Calculated properties

Si<sub>7</sub>Sn (Cmm2) by PET-OMAD-S (machine-learned potential) => mean atomic volume 22.8 Å3/atom
wulfenite (MoO<sub>4</sub>Pb) by DFT-r2SCAN => mean atomic volume 15.0 Å3/atom; vs experiment: volume = 14.88 Å³/atom (diffraction)
Si4GeSn3 (R3m), +1% biaxial strain in the (0001) plane by DFT (LDA) => DOS within ~0.2 eV of E<sub>F</sub> 0.172 states/eV per atom
CaF<sub>6</sub>InNa (P3) by vdW-DF-cx => mean atomic volume 11.8 Å3/atom
PtBr2 (P21/c) by PET-OMat-S (machine-learned potential) => mean atomic volume 33.2 Å3/atom
LiRbS (F-43m) by DFT-r2SCAN => lowest ω<sub>opt</sub>(Γ) (< 0 if imaginary) 103.7 cm⁻¹
AlB<sub>2</sub>N<sub>3</sub> (P3m1) by DFT (LDA) => calculated energy band gap 2.85 eV
CHfN<sub>2</sub>V<sub>2</sub> (I4mm) by MACE-MPA-0 (machine-learned potential) => mean atomic volume 10.1 Å3/atom
Sb2SSeTe (P21/m) by HLE16 => electron effective mass m* 0.21 mₑ
O<sub>7</sub>Sr<sub>2</sub>Ta<sub>2</sub> (C2/m) by DFT-HSE06 => mean atomic volume 17.8 Å3/atom; vs experiment: O7Sr2Ta2 (Cmc21): volume = 13.84 Å³/atom (diffraction)
MgNOSc (P4/mmm) by WC => mean atomic volume 10.5 Å3/atom
AgCaNi<sub>2</sub>Zn<sub>2</sub> (P-3m1), on the lattice of CaAu2AgZn2 by DFT-r2SCAN => ⟨d<sub>NN</sub>⟩ 2.632 Å, Ni-site bond length averaged over the 10 nearest neighbours 2.873 Å
AgMo<sub>4</sub>Pt<sub>3</sub> (Cmm2) by EAM (force field) (remark: without LO-TO splitting) => top zone-centre optical mode 197 cm⁻¹
CuAu-ordered CuInS<sub>2</sub> (P-4m2), +1% biaxial strain in the (001) plane by WC => lowest ω<sub>opt</sub>(Γ) (< 0 if imaginary) 63.60 cm⁻¹
CdMg<sub>3</sub>O<sub>4</sub> (C2/m), on the lattice of Mg3ZnO4 by mBJ => calculated energy band gap 4.75 eV
AlC<sub>2</sub>KO<sub>6</sub> (R-3) by PET-OMat-S (machine-learned potential) => mean atomic volume 11.9 Å3/atom
Sb2Se3S (Cm) by r2SCAN+D3(BJ) => calculated energy band gap 1.12 eV
Ge3Se4O2 (P1), +1.2% biaxial strain in the (010) plane by DFT-HSE06 => calculated direct band gap 2.404 eV
rocksaline MgMoN<sub>2</sub>, -1.5% biaxial strain in the (10-10) plane by optB88-vdW => calculated energy band gap 0.74 eV
Ba2In2O5 (P21/c), on the lattice of Ba2Bi2O5 by DFT-HSE06 (remark: without LO-TO splitting) => top zone-centre optical mode 636 cm⁻¹
hexagonal diamond (C) by PET-OMAD-S (machine-learned potential) => Debye temperature (elastic) 2153 K; vs experiment: C (diamond, Fd-3m): Debye temperature = 2230 K (limit as T approaches 0 K)
SeTeY<sub>2</sub> (R3m), +0.75% uniaxial strain along [11-20] by BEEF-vdW => DOS within ~0.2 eV of E<sub>F</sub> 0.214 states/eV per atom, strain energy 0.322 meV/atom, σ<sub>uniaxial</sub> (tensile > 0) 0.552 GPa
I<sub>6</sub>Li<sub>2</sub>Sn (R-3) by r2SCAN+D3(BJ) => formation energy -1.09 eV atom⁻¹
Mg<sub>2</sub>O<sub>8</sub>Sb<sub>2</sub>Sr (R-3) by DFT-PBEsol => electron effective mass m* 0.34 mₑ